Computed values

- aragonite CaCO3 (Pnma): r2SCAN+rVV10 volume 11 Å3/atom; vs lab value: volume 11.35 Å³/atom (diffraction)
- MnI2 (P42/nmc): r2SCAN+U+rVV10 net magnetic moment μ 0.0 μ_B/atom
- CeFe₈Al₄ (I4/mmm, #139): r²SCAN heat of formation -0.2 eV/atom
- LiCo₂InS₄ (P-3m1, #164): r2SCAN+rVV10 calculated band gap 0.9 eV
- BeHPO₄·H₂O (Cc, #9): r²SCAN volume 9 Å3/atom
- CaGa4N4 (R-3m): r²SCAN net magnetic moment μ 0.0 μ_B/atom
- NpSeS (Cmcm): r²SCAN (remark: the magnetic order is undecided) net magnetic moment μ 1.2 μ_B/atom
- Mn5As2Se2 (Pccm): r²SCAN calculated band gap 1.3 eV
- NaMg₃InTe₅ (C222₁, #20): r2SCAN+rVV10 D_calc 4.04 g/cm³, formation energy ΔEcp relative to the most competing phases 26 meV/atom, cohesive energy per atom 3.06 eV/atom
- Rb₅Fe₃Cl₁₂ (P1, #1): r2SCAN+U+rVV10 net magnetic moment μ 0.0 μ_B/atom
- Na2ThF6 (P321): r²SCAN D_calc 5.54 g/cm³, formation energy ΔEcp relative to the most competing phases -34 meV/atom, cohesive energy per atom 5.32 eV/atom
- ZrAl₃C₃ (R3m, #160): r²SCAN modulus of rigidity 142 GPa, Young's modulus of elasticity 340 GPa
- Ca₄MgO₅ (C2/m, #12): r²SCAN D_calc 3.40 g/cm³, cohesive energy per atom 5.53 eV/atom
- AgSnF₈ (P2/c, #13): r²SCAN net magnetic moment μ 0.0 μ_B/atom
- BaLuCuSe₃ (Cmcm, #63): r2SCAN+rVV10 heat of formation -1.8 eV/atom
- NdIn2Bi (P4/mmm): r2SCAN+rVV10 D_calc 8.84 g/cm³, formation energy ΔEcp relative to the most competing phases 40 meV/atom, DOS at EF 0.46 per eV per atom